LiCuAs [P4/nmm] by r²SCAN => volume 15.2 Å³/atom
Na2Li2HfTe4 [C2/m] by r²SCAN => formation energy -1.09 eV/atom
Mo3 O8 Zn2 [P6_3mc, no. 186] by r2SCAN with independent particles and HSE06's gap, where absorption reaches 1 per μm => photon energy at which absorption reaches 1 per μm 2.93 eV
Ge1 Pt2 [I4/mmm, no. 139] by r²SCAN => density 15.42 g/cm³, energy above competing phases -33 meV/atom, cohesive energy 5.51 eV/atom, states at Fermi level 0.25 per eV per atom
Au3 Cs1 S2 [P-3m1, no. 164] by r2SCAN+rVV10 => formation energy -0.52 eV/atom
Au1 Ba2 In1 O5 [P4/mmm, no. 123] by r2SCAN+rVV10 => net magnetic moment 0.00 μB/atom
sodium fluoride (NaF) [P4_2/mcm, no. 132] by r2SCAN+rVV10 => net magnetic moment 0.00 μB/atom
double perovskite Ba2MgOsO6 by r²SCAN => net magnetic moment 0.20 μB/atom
Ga5 Pt1 Sc1 [P4/mmm, no. 123] by r²SCAN => formation energy -0.55 eV/atom
F3 Li1 Ra1 [Pm-3m, no. 221] by HSE06, of the electrons alone, at long wavelengths => birefringence 0.000, refractive index 1.570
C6 N6 Os1 Th1 [P312, no. 149] by r2SCAN+rVV10 (remark: without LO-TO splitting) => highest zone-center phonon frequency 2184 cm-1
magnesium indium sulfide (MgIn2S4) [I-4, no. 82] by r²SCAN => volume 25.6 Å³/atom; vs measured: MgIn2S4 (Fd-3m): volume = 21.80 Å³/atom (diffraction)
CsBS2 [I4/mcm] by r²SCAN => electronic permittivity 2.97
palladium phosphide sulfide (PdPS) [P2_13, no. 198] by r²SCAN => volume 16.7 Å³/atom
S2 Sr1 Tl2 [R-3m, no. 166] by optB86b-vdW => calculated band gap 1.54 eV
zinc hexafluorostannate (ZnSnF6) [R-3, no. 148] by r2SCAN, of the electrons alone, at long wavelengths => refractive index 1.501, birefringence 0.012
H2 I1 Li3 O2 [Pmmn, no. 59] by r2SCAN+D4, averaged at 300 K => mean hole mass 0.83 mₑ
P1 Pa1 S1 [P2_1/c, no. 14] by r2SCAN+rVV10 => lowest optical vibration at Γ 52 cm⁻¹, highest vibration at Γ, with the longitudinal shift 362 cm⁻¹
As1 P1 [Pnma, no. 62] by vdW-DF-cx => net magnetic moment 0.00 μB/atom
Lu2 N2 Pt1 [I4/mmm, no. 139] by r²SCAN => net magnetic moment 0.00 μB/atom
F20 Ga1 Lu3 Zr2 [Pmn2_1, no. 31] by r²SCAN => density 4.43 g/cm³, energy above competing phases 47 meV/atom, cohesive energy 5.71 eV/atom
K2NaBAs2 [Immm] by r2SCAN+rVV10 => volume 29.1 Å³/atom
Sc2RuPt [Fm-3m] by r²SCAN => volume 16.8 Å³/atom
Bi2 Nb2 Pb1 S4 [R-3m, no. 166] by r2SCAN+rVV10 => density 7.61 g/cm³, energy above competing phases 63 meV/atom, cohesive energy 4.64 eV/atom, states at Fermi level 0.38 per eV per atom
Bi1 O6 Rb2 Re1 [R3m, no. 160] by r²SCAN (remark: without LO-TO splitting) => highest zone-center phonon frequency 896 cm-1
Be2 Ir2 Lu1 [I4/mmm, no. 139], wavelength: 633, thickness: 10 by GGA-PBEsol => yellowness b* 1, chroma C* 3, share of sunlight that a flat surface absorbs 40 %, transmittance of daylight through a film 10 nm thick 13 %, width of the hyperbolic range of photon energy 0.00 eV, contrast of the reflectance between polarisations at 633 nm 3 points
Mg2AlB6 [P6/mmm] by phonons alone in r2SCAN, at 300 K => mean free path of electrons at 300 K in r2SCAN 31.3 nm
Bi2 Ca3 O12 Ti3 [Ia-3d, no. 230] by r²SCAN => static dielectric constant 20.0
P2 S7 Si3 [C2, no. 5] by optB86b-vdW => density 2.05 g/cm³, energy above competing phases 96 meV/atom
Cu3 Sb4 Zr3 [I-43d, no. 220] by r²SCAN (remark: the magnetic order is undecided) => largest atomic moment 0.05 μB, magnetisation 0.02 T, size of the spin polarisation at Fermi level 1 %, lead of parallel spins over the best other order 0.0 meV per magnetic atom
C1 Sb2 Ti2 [I4/mmm, no. 139] by r2SCAN+rVV10 => net magnetic moment 0.00 μB/atom
elpasolite K2LiAlF6 by r2SCAN+rVV10 => net magnetic moment 0.00 μB/atom